[rev-vdW-DF2] ordered WSe0.25Te1.75 [P3m1, #156]: hole mass (harmonic mean over directions) = 1.347 m_e
[r2SCAN] PtSSe, freestanding sheet: computed smallest direct gap = 1.884 eV
[PET-OMat-S (machine-learned potential)] ordered Co2Hf0.5Zr0.5Si2 [Cmmm, #65] (remark: without LO-TO splitting): top optical phonon = 500 cm⁻¹
[PBEsol] ZrPtSe3Te, freestanding sheet, under an in-plane biaxial strain of -1%: mean distance to the nearest neighbour = 2.565 Å, height between the outermost atoms = 3.542 Å, shortest distance from Pt to its first shell of neighbours = 2.514 Å, longest distance from Pt to its first shell of neighbours = 2.672 Å
[revTPSS] HfPtS4 [P2/m, #10], under uniaxial strain of -1.5% in the [001] direction: hole mass (harmonic mean over directions) = 0.523 m_e
[r2SCAN] L12 FePd3 [Pm-3m, #221], +0.8% (110) biaxial strain: net moment = 1.1 μB per atom [lab value: unstrained FePd3 (Pm-3m): saturation moment per atom 1.09 μB (experimental moment per formula unit)]
[PBE] MnPd2Sb [P4/mmm], spins ferromagnetic: lattice constant a = 4.169 Å, lattice constant c = 3.883 Å, density = 9.584 g/cm³, mean distance to the nearest neighbour = 2.849 Å
[PBE] Fe6GaAs [P-6m2, #187], moments aligned ferromagnetically: lattice constant a = 5.155 Å, lattice constant c = 4.226 Å, density = 8.190 g/cm³, mean distance to the nearest neighbour = 2.514 Å
[CHGNet 0.3.0 (machine-learned potential)] ScBN2 [Cm], -1% biaxial strain in the (001) plane: energy relative to the unstrained cell = 1.984 meV/atom, mean in-plane stress, positive in tension = -3.293 GPa
[r2SCAN] Zr2WVO8 [Cmmm, #65], -1% (001) biaxial strain: longest distance from V to its first shell of neighbours = 2.153 Å, strain normal to the (001) plane = 0.721 %
[GW (G₀W₀@PBE)] rutile tin dioxide [P4_2/mnm, #136], shear strain of +3.6% between the [100] and [001] directions: computed band gap = 2.4 eV [lab value: unstrained SnO2 (P42/mnm): band gap 3.6 eV (bulk)]
[r2SCAN] SiHfCN [Cm, #8] (remark: doubtful): density of states within about 0.2 eV of the Fermi level = 0.105 states/eV per atom
[PBE] ordered Mg0.5Zn0.5Se [R-3m, #166]: energy of formation = -0.8 eV per atom
[PBEsol] TlGaAs2 [P4/mmm, #123]: density of states within about 0.2 eV of the Fermi level = 0.373 states/eV per atom
[PBEsol] GaNbCGe [R3m]: volume = 16 Å³ per atom
[HSE06@PBE] ordered CaMg0.5Cd0.5NI [Cmm2, #35]: computed smallest direct gap = 1.699 eV